Formula & Space group & System & measured & Method & Remark & Result \\
\hline
Mg3SeTe2 & Cc & Ca_Mg (site 1 of 3), site fraction 1/18 & - & HSE06 & - & calculated widest gap in the density of states around E_F 3.180 eV; calculated energy gap between occupied and unoccupied states 3.180 eV \\
ScNiF5 & C2/c & neutral V_Ni, simulation box of 28 atoms & - & PBEsol & not the ground state; doubtful: the run may have ended in a false, metastable or unconverged electronic or spin state & calculated widest gap in the density of states around E_F 2.717 eV; calculated energy gap between occupied and unoccupied states 0.059 eV \\
CsHO & Pnma & Rb_Cs, site fraction 1/16 & - & HISS+SOC & - & calculated widest gap in the density of states around E_F 6.234 eV; calculated energy gap between occupied and unoccupied states 6.234 eV \\
ordered Mg0.2Cd0.8S & I-4 & Te_S (next to 3 Cd and 1 Mg), 5% Te doping & - & LC-ωPBE & - & calculated widest gap in the density of states around E_F 7.158 eV; calculated energy gap between occupied and unoccupied states 7.158 eV \\
GeS2 & I-42d & Cd_Ge, site fraction 1/10 & undoped GeS2 (amorphous, glass): optical gap = 3.2 eV (approximate) & N12 & - & calculated widest gap in the density of states around E_F 2.278 eV; calculated energy gap between occupied and unoccupied states 0.000 eV \\
MgTe & F-43m & Bi substituting for Mg, 1 in 16 & undoped MgTe (F-43m): band gap = 3.6 eV & mBJ & - & calculated widest gap in the density of states around E_F 2.086 eV; calculated energy gap between occupied and unoccupied states 0.000 eV \\
LiSc2NbN4 & Fmm2 & neutral Sc_Li, simulation box of 32 atoms & - & HSE06 & - & calculated widest gap in the density of states around E_F 0.550 eV; calculated energy gap between occupied and unoccupied states 0.000 eV \\
ordered CuI0.75Cl0.25 & P-43m & neutral V_Cu, simulation box of 32 atoms & - & r2SCAN & - & calculated widest gap in the density of states around E_F 1.602 eV; calculated energy gap between occupied and unoccupied states 0.000 eV \\
orthorhombic Bi2SiO5 & Cmc2_1 & Se_O (1-fold site), site fraction 1/20 & - & HSE06 & - & calculated widest gap in the density of states around E_F 3.397 eV; calculated energy gap between occupied and unoccupied states 3.397 eV \\
ordered Sr0.2Ca0.8O & C2/m & S_O (next to 4 Ca and 2 Sr), site fraction 1/15 & - & PBEsol & - & calculated widest gap in the density of states around E_F 3.151 eV; calculated energy gap between occupied and unoccupied states 3.151 eV \\
K3Zn2F7 & I4/mmm & Rb substituting for K (12-fold site), 1 in 6 & - & OFR2 & - & calculated widest gap in the density of states around E_F 4.065 eV; calculated energy gap between occupied and unoccupied states 4.065 eV \\
Ga7Te10 & R32 & Cr_Te (site 5 of 5), site fraction 1/20 & - & RS-DDH & - & calculated widest gap in the density of states around E_F 0.781 eV; calculated energy gap between occupied and unoccupied states 0.781 eV; cell spin magnetic moment 4 μ_B; highest spin moment of any atom 4.023 μ_B \\